First-principles data

SrScCuSeTe2 (Cmcm), neutral Cu-on-Se antisite, 36-atom cell / sX-LDA / calculated maximum bandgap in the neighbourhood of the Fermi energy: 0.924 eV / total spin moment per cell: 1 μ_B / highest spin magnetic moment among all atomic sites: 0.117 μ_B
ordered Cd2Ge0.5Si0.5O4 (P2/m), neutral silicon on the cadmium site (site 1 of 2), periodic cell with 28 atoms / HSE06 hybrid DFT / calculated maximum bandgap in the neighbourhood of the Fermi energy: 1.862 eV / calculated gap between the highest occupied and lowest unoccupied levels: 0.000 eV
Na4MoN2O2 (P-1) / HSE06 hybrid DFT / calculated maximum bandgap in the neighbourhood of the Fermi energy: 3.472 eV / calculated gap between the highest occupied and lowest unoccupied levels: 3.472 eV
SnSSe (F-43m), bromine substituting for sulfur, on 1 of 16 sublattice sites / r2SCAN+D3(BJ)+SOC / calculated maximum bandgap in the neighbourhood of the Fermi energy: 0.843 eV / calculated gap between the highest occupied and lowest unoccupied levels: 0.000 eV; vs observed: SnSSe (alloy, P-3m1): band gap 1.59 eV (nanostructure, diffuse reflectance)
post-perovskite magnesium metagermanate (Cmcm), platinum substituting for germanium, on 1 of 6 sublattice sites / GGA-PBEsol / calculated maximum bandgap in the neighbourhood of the Fermi energy: 2.272 eV / calculated gap between the highest occupied and lowest unoccupied levels: 2.272 eV; vs observed: undoped MgGeO3 (Pbca): optical gap 5.68 eV (polycrystal, 295 K, diffuse reflectance)
SrHfO3 (strontium hafnate) (Pnma), vanadium substituting for strontium, on 1 of 8 sublattice sites / HSE06 hybrid DFT / calculated maximum bandgap in the neighbourhood of the Fermi energy: 3.295 eV / calculated gap between the highest occupied and lowest unoccupied levels: 3.295 eV / total spin moment per cell: 3 μ_B / highest spin magnetic moment among all atomic sites: 2.398 μ_B; vs observed: SrHfO3 (Pnma): band gap 6.1 eV (film, spectroscopic ellipsometry)
ordered ZnS0.375Se0.625 (R3m) / r2SCAN+rVV10 / calculated maximum bandgap in the neighbourhood of the Fermi energy: 1.811 eV / calculated gap between the highest occupied and lowest unoccupied levels: 1.811 eV
Cu2SiS3 (Cmc2_1), palladium substituting for copper, on 1 of 12 sublattice sites / GGA-PBEsol (remark: doubtful) / calculated maximum bandgap in the neighbourhood of the Fermi energy: 0.995 eV; vs observed: undoped Cu2SiS3 (Cc): band gap 2.56 eV (powder)
NaCaClBr2 (Cmcm), selenium substituting for bromine, on 1 of 12 sublattice sites / r2SCAN meta-GGA / calculated maximum bandgap in the neighbourhood of the Fermi energy: 3.090 eV / calculated gap between the highest occupied and lowest unoccupied levels: 1.427 eV
ordered In0.2Ga0.2Al0.6Sb (Imm2) / HSEsol / calculated maximum bandgap in the neighbourhood of the Fermi energy: 1.223 eV / calculated gap between the highest occupied and lowest unoccupied levels: 1.223 eV
rhombohedral potassium niobate (R3m), lead substituting for niobium, on 1 of 7 sublattice sites / AM05 / calculated maximum bandgap in the neighbourhood of the Fermi energy: 2.336 eV / calculated gap between the highest occupied and lowest unoccupied levels: 0.000 eV
ilmenite-type lithium niobate, aluminum substituting for lithium, on 1 of 8 sublattice sites / r2SCAN meta-GGA / calculated maximum bandgap in the neighbourhood of the Fermi energy: 3.619 eV / calculated gap between the highest occupied and lowest unoccupied levels: 0.100 eV; vs observed: undoped LiNbO3 (ferroelectric, R3c): optical gap 3.78 eV (direct, optical absorption)
beta-copper gallium oxide, sulfur substituting for oxygen (site 2 of 2), on 1 of 16 sublattice sites / HSE06 hybrid DFT / calculated maximum bandgap in the neighbourhood of the Fermi energy: 1.366 eV / calculated gap between the highest occupied and lowest unoccupied levels: 1.366 eV; vs observed: undoped CuGaO2 (Pna21): band gap 1.47 eV (powder, diffuse reflectance absorption edge)
Ga3Al4As7 (R3), neutral As-on-Al antisite (site 2 of 2), 28-atom cell / AM05 / calculated maximum bandgap in the neighbourhood of the Fermi energy: 0.499 eV / calculated gap between the highest occupied and lowest unoccupied levels: 0.499 eV
BSe (boron monoselenide), neutral selenium-site vacancy in a sheet, periodic cell with 36 atoms / HSEsol / calculated maximum bandgap in the neighbourhood of the Fermi energy: 1.014 eV / calculated gap between the highest occupied and lowest unoccupied levels: 0.963 eV
Zn3SSe2 (P3m1), neutral sulfur-site vacancy (site 1 of 2), periodic cell with 36 atoms / DD-PBE0 / calculated maximum bandgap in the neighbourhood of the Fermi energy: 2.317 eV / calculated gap between the highest occupied and lowest unoccupied levels: 2.317 eV
CaZrTi2O7 (C2), neutral O interstitial, 33-atom cell / DSH / calculated maximum bandgap in the neighbourhood of the Fermi energy: 6.993 eV / calculated gap between the highest occupied and lowest unoccupied levels: 6.993 eV
Ga7PAs6 (Cm) / BLYP / calculated maximum bandgap in the neighbourhood of the Fermi energy: 0.516 eV / calculated gap between the highest occupied and lowest unoccupied levels: 0.516 eV
Sr3IrO6 (P2_1/c), yttrium substituting for strontium (8-fold site), on 1 of 12 sublattice sites / HSE06 hybrid DFT (remark: not the ground state; doubtful) / calculated maximum bandgap in the neighbourhood of the Fermi energy: 0.402 eV / calculated gap between the highest occupied and lowest unoccupied levels: 0.029 eV / total spin moment per cell: 0.985 μ_B / highest spin magnetic moment among all atomic sites: 1.701 μ_B
SrPbSe2 (P4/mmm), Bi substituting for Pb, 1 in 8 / mBJ (remark: doubtful: the moment doesn't fit the electron count, so bands are partly filled on this k-mesh) / calculated maximum bandgap in the neighbourhood of the Fermi energy: 1.020 eV / calculated gap between the highest occupied and lowest unoccupied levels: 0.000 eV
Y2Cu2O5 (Pnma) / HSE06 hybrid DFT / calculated maximum bandgap in the neighbourhood of the Fermi energy: 2.848 eV / calculated gap between the highest occupied and lowest unoccupied levels: 0.375 eV
LiBa2CuP2 (P-6m2) / PBE0 / calculated maximum bandgap in the neighbourhood of the Fermi energy: 1.667 eV / calculated gap between the highest occupied and lowest unoccupied levels: 1.667 eV
Mn2SCl2 (C2/m), neutral chlorine on the sulfur site, periodic cell with 30 atoms / HSE06 hybrid DFT / calculated maximum bandgap in the neighbourhood of the Fermi energy: 3.616 eV / calculated gap between the highest occupied and lowest unoccupied levels: 0.000 eV
ordered Ga0.75Al0.25Sb (Amm2) / LAK / calculated maximum bandgap in the neighbourhood of the Fermi energy: 0.772 eV / calculated gap between the highest occupied and lowest unoccupied levels: 0.772 eV
SrPbTeO6 (P312) / HSE06 hybrid DFT / calculated maximum bandgap in the neighbourhood of the Fermi energy: 3.482 eV / calculated gap between the highest occupied and lowest unoccupied levels: 3.482 eV
wolframite indium niobate / r2SCAN meta-GGA / calculated maximum bandgap in the neighbourhood of the Fermi energy: 3.766 eV / calculated gap between the highest occupied and lowest unoccupied levels: 3.766 eV
Sr2SnO4 (strontium orthostannate) (Cmce), gallium substituting for tin, on 1 of 4 sublattice sites / r2SCAN+rVV10 / calculated maximum bandgap in the neighbourhood of the Fermi energy: 3.730 eV / calculated gap between the highest occupied and lowest unoccupied levels: 0.000 eV; vs observed: undoped Sr2SnO4 (Cmce): optical gap 4.6 eV (roughly, at an unstated temperature, by optical absorption)
H6NC2OCl (P21/m), Si substituting for N, 1 in 4 / DD-r2SCANH (remark: doubtful) / calculated maximum bandgap in the neighbourhood of the Fermi energy: 4.921 eV
Ga2Ti2O7 (P21/c), neutral O vacancy (site 1 of 4), 44-atom cell / r2SCAN meta-GGA / calculated maximum bandgap in the neighbourhood of the Fermi energy: 2.448 eV / calculated gap between the highest occupied and lowest unoccupied levels: 1.247 eV
SrTaNO2 (I4cm), neutral oxygen-site vacancy, periodic cell with 40 atoms / GGA-PBEsol / calculated maximum bandgap in the neighbourhood of the Fermi energy: 1.029 eV / calculated gap between the highest occupied and lowest unoccupied levels: 0.084 eV; vs observed: undoped SrTaNO2 (I4/mcm): optical gap 2.1 eV (powder, diffuse reflectance onset)
InGaZnO4 (IGZO) (R3m), magnesium substituting for gallium, on 1 of 4 sublattice sites / r2SCAN meta-GGA / calculated maximum bandgap in the neighbourhood of the Fermi energy: 2.047 eV / calculated gap between the highest occupied and lowest unoccupied levels: 0.000 eV; vs observed: undoped InGaZnO4 (R-3m): band gap 3.27 eV (powder, optical gap)
NbSe2ICl (P-1), neutral iodine on the chlorine site, periodic cell with 30 atoms / HSEsol / calculated maximum bandgap in the neighbourhood of the Fermi energy: 1.705 eV / calculated gap between the highest occupied and lowest unoccupied levels: 1.705 eV